Calculated properties

Within r²SCAN, monoclinic Mg2Sr2P3 in #12 is found to have a formation enthalpy of -1.2 eV atom⁻¹.
The (010) surface of Cd2ZnS3 in Cmc21 was studied in r²SCAN, where its ionisation energy equals 6.2 eV.
YAsO in P4/nmm was studied in G0W0@HSE06 with spin-orbit coupling, where its class margin from G₀W₀ quasiparticle energies equals 0.84 eV.
Within r²SCAN, orthorhombic Pt4Mn in #65 is found to have a magnetic moment per atom of 1.0 μ_B/atom.
Within r²SCAN, orthorhombic Pt3NaO6 in #65 is found to have a cell volume per atom of 12 Å³ per atom.
Within r²SCAN, orthorhombic VLiRb2S4 in #70 is found to have a cell volume per atom of 28 Å³ per atom. Experiment gives it a volume of 27.53 Å³/atom (diffraction).
Within r²SCAN, cubic Fe4NbSc in #216 is found to have a crystallographic density D_x of 7.10 g/cc, a decomposition energy (negative if stable) of 7 meV per atom, a crystal binding energy relative to isolated atoms of 4.96 eV atom⁻¹ and a DOS at E_F of 0.70 per eV per atom.
The (21-30) surface of ThNi5 in P6/mmm was studied in r²SCAN, where its surface energy equals 2.2 J m-2.
Within r²SCAN, B2 NiMn is found to have a theoretical energy band gap of 0.0 eV. In experiments on NiMn (L1_0, P4/mmm), the band gap is 0 eV (a metal, no gap).
hexagonal Nb3Se4(12-30) in #176 was studied in r²SCAN, where its surface energy equals 0.8 J m-2.
monoclinic BaBePO4F in #9 was studied in r2SCAN0, where its theoretical energy band gap equals 9.4 eV.
orthorhombic Pt3CoO6 in #65 was studied in r²SCAN, where its B_0 equals 222 GPa.
Within r2SCAN+U, Ti3GeO8 in C222 is found to have a formation enthalpy of -2.9 eV atom⁻¹.
Within AFQMC on the volume (with the RPA's size correction), monoclinic AuAgO2 in #14 is found to have a bulk modulus K calculated with AFQMC of 73 GPa, a V_0 (AFQMC) of 14.28 Å³ per atom and a ΔV/V (AFQMC − DFT) of -1.2 %.
triclinic ZrNa2Ge2O7 in #2 was studied in HSE06, where its theoretical energy band gap equals 5.7 eV.
Within r2SCAN+DMFT at 600 K with a fixed double counting, cubic AuFe3 in #221 (double counting: fixed, bands: r2scan, kelvin: 600) is found to have a magnetic-ion character at the poorer band edge in DMFT, set to 0 if gapless or if a wide band determines the gap of 0.00 % and a DMFT average long-lived local moment per Fe atom of 2.08 Bohr magnetons.
monoclinic Pb3GeO5 in #4 was studied in r2SCANh, where its magnetic moment per atom equals 0.0 μ_B/atom.
Within r2SCAN+U, spinel cadmium ferrite in #227 is found to have a cell volume per atom of 12 Å³ per atom.
Within r2SCAN+U, tetragonal Mo2Gd2O7 in #88 is found to have a shear modulus μ of 90 GPa and a Young's modulus (Y) of 234 GPa.
Within r2SCAN+rVV10, monoclinic VZnAs2S6 in #5 is found to have a cell volume per atom of 21 Å³ per atom.
hexagonal PdMg5 in #189 was studied in r²SCAN, where its shear modulus μ equals 22 GPa and its Young's modulus (Y) equals 59 GPa.
Within r2SCAN+DMFT at 600 K with a fixed double counting, paramagnetic, hexagonal Sn4Ga2Mn6Zr in #191 (double counting: fixed, bands: r2scan, kelvin: 600) is found to have a paramagnetic DMFT band gap of 0.0 eV, a largest long-lived local moment along one axis in paramagnetic DMFT of 2.79 Bohr magnetons and a largest unscreened (instantaneous) local moment along one axis within DMFT of 3.18 Bohr magnetons.
Within AFQMC on cohesion (with the RPA's size correction), tetragonal AlZn2CuTe4 in #121 is found to have an auxiliary-field QMC cohesive energy E_coh of 2.96 eV atom⁻¹ and a relative correlation contribution to the cohesive energy of 46 %.
Within r²SCAN, cubic Cr5GaSe8 in #216 is found to have a cell volume per atom of 21 Å³ per atom.
roquesite (copper indium sulfide) was studied in HSE06, where its theoretical energy band gap equals 1.3 eV. Experiment gives it a band gap of 1.54 eV (chalcopyrite).
2H-YCuO2 in P63/mmc was studied in r2SCAN+U+rVV10, where its magnetic moment per atom equals 0.0 μ_B/atom.
pyrochlore V2Dy2O7 was studied in r²SCAN, where its cell volume per atom equals 11 Å³ per atom.
rhombohedral CoFe(01-12) in #166 was studied in r²SCAN, where its WF equals 5.1 eV.
Within r²SCAN, the (0001) surface of D024 TiPd3 in P63/mmc is found to have a surface energy of 1.7 J m-2.
Within r²SCAN, Fe3NiSi in R3m is found to have a cell volume per atom of 11 Å³ per atom.
Within r²SCAN, rhombohedral Ba2NF in #166 is found to have a magnetic moment per atom of 0.0 μ_B/atom.
Within r2SCAN+rVV10, orthorhombic V5Ge in #65 is found to have a formation enthalpy of -0.2 eV atom⁻¹.